Compound; Symmetry; Case; Functional; Remark; Result; experimental value
D022 VAl3; -; -; PBE; -; atomic volume 14.7 A^3/atom; -
rhombohedral Sc2YInO6; R3; (0001) plane strained biaxially by +1.5%; r²SCAN; -; m_e* 0.53 m_e; -
Pd2Si; P-62m; -; r²SCAN; -; average DOS within approximately ±0.2 eV of the Fermi level 0.220 states/eV per atom; -
orthorhombic HfO2; Pbca; -; PBE; -; energy per atom referenced to the Pca21 structure -18.96 meV atom⁻¹; -
Na2OsO4; P-62m; -3.6% biaxial strain in the (0001) plane; PBE; -; ε_⊥ (normal to the (0001) plane) 1.255 %; -
cubic PdSe2; Pa-3; -; AM05; -; average DOS within approximately ±0.4 eV of the Fermi level 0.561 states/eV per atom; -
hexagonal TiGe; P63/mmc; -; r²SCAN; -; atomic volume 21.4 A^3/atom; -
Ag3Cu2NiAl2; Amm2; -; PET-OMat-S (machine-learned potential); -; "VRH shear modulus G 27.80 GPa; VRH Young's modulus 77.26 GPa; ν_VRH 0.390; longitudinal wave velocity of the polycrystalline aggregate 4.384 km/s; polycrystalline shear wave velocity 1.864 km/s; elastic-constant Debye temperature T_D 256.6 K"; -
cubic KMnF3; -; -; PBE+U; -; maximum local spin moment 4.538 Bohr magnetons; ordered moment 5.1 μB (perovskite, for Mn, neutron diffraction)
Hf2ZrTiO8; P-42m; +0.8% uniaxial strain along [100]; MACE-MPA-0+D3(BJ) (machine-learned potential); -; "energy relative to the unstrained structure 0.697 meV atom⁻¹; longitudinal stress in uniaxial tension (+) or compression (−) 2.506 GPa"; -
tetragonal GeSi2; I-4m2; (001) plane strained biaxially by -1%; GFN1-xTB (tight binding); -; atomic volume 22.5 A^3/atom; -
tetragonal BaSrF4; P4/nmm; (001) plane strained biaxially by +0.5%; PBEsol; without LO-TO splitting; ω_max(Γ) 350 cm^-1; -
tetragonal GaBP2; P-4m2; -; GW (G₀W₀@PBE); -; calculated bandgap energy 1.05 eV; -
moschelite (HgI); I4/mmm; -; rev-vdW-DF2; without LO-TO splitting; ω_max(Γ) 172 cm^-1; highest zone-centre phonon 194 cm⁻¹ (Raman and infrared spectroscopy)
rhombohedral In2Al5P2As5; R3m; -; PET-MAD-S 1.6 (machine-learned potential); -; lowest zone-centre optic mode frequency (negative when imaginary) 33.01 cm^-1; -
orthorhombic Ca2RuO4; Cmce; -; PBEsol; -; net magnetic moment μ 0.17 μB per atom; -
orthorhombic MgCd2Te3; Imm2; -; PBEsol; -; directionally averaged hole effective mass (harmonic mean) 0.235 m_e; -
CdHgS2; R3m; -2.4% biaxial strain in the (0001) plane; HSE06@PBE; -; calculated bandgap energy 1.02 eV; -
tetragonal Sn3Si; P-4m2; uniaxially strained by -0.8% along [110]; PBEsol+D3(BJ); -; atomic volume 30.2 A^3/atom; -
InScN2; I-42d; -; PBE; doubtful: it includes the strain energy of another functional's geometry; energy per atom referenced to the P3m1 structure 23.71 meV atom⁻¹; -
orthorhombic TaNbP2; Imm2; biaxially strained by +1% in the (010) plane, cell otherwise fixed; LDA; -; lowest zone-centre optic mode frequency (negative when imaginary) 159.8 cm^-1; -
monoclinic Ga2YBN4; Pm; -; SevenNet-l3i5 (machine-learned potential); -; lowest zone-centre optic mode frequency (negative when imaginary) -430.8 cm^-1; -
face-centered cubic Ir; -; at 20 GPa; r²SCAN; -; "average DOS within approximately ±0.2 eV of the Fermi level 0.824 states/eV per atom; average electron speed at the Fermi level 8.579 10⁵ m/s; T_m 3189 K"; Ir (Fm-3m): melting point 2720 K (temperature on IPTS-68 scale)
tetragonal Mn2Al2PbSi; P4mm; without spin polarization; LDA; -; calculated bandgap energy 0.00 eV; -
NbReS2Se2; P-6m2; +2% uniaxial strain along [1-100]; LDA; -; average DOS within approximately ±0.2 eV of the Fermi level 0.710 states/eV per atom; -
monoclinic SnSSe; C2/m; -; PET-MAD-S 1.6+D3(BJ) (machine-learned potential); -; formation enthalpy -0.52 eV atom⁻¹; -
tetragonal BaFCl; P4/nmm; (100) plane strained biaxially by -1%; PBEsol; -; "directionally averaged hole effective mass (harmonic mean) 1.354 m_e; energy relative to the unstrained structure 1.465 meV atom⁻¹; ⟨σ_∥⟩ (tension positive) -0.871 GPa"; -
fluorite-type PtAl2; Fm-3m; +1% biaxial strain in the (001) plane; MEAM (force field); without LO-TO splitting; ω_max(Γ) 431 cm^-1; -
rhombohedral Ru4Ge3C; R3; -; PET-OMat-S (machine-learned potential); without LO-TO splitting; ω_max(Γ) 566 cm^-1; -
Ta2TiC2; R-3m; -; PBEsol; -; atomic volume 12.1 A^3/atom; -
triclinic In5GaAs2P4; P1; uniaxially strained by -3% along [010]; MACE-MPA-0+D3(BJ) (machine-learned potential); -; "energy relative to the unstrained structure 5.520 meV atom⁻¹; longitudinal stress in uniaxial tension (+) or compression (−) -2.261 GPa"; -
orthorhombic SrF2; -; [001], [010] shear strain component = +2.4%; revPBE+D3(BJ); -; "energy relative to the unstrained structure 0.258 meV atom⁻¹; shear stress 0.256 GPa"; -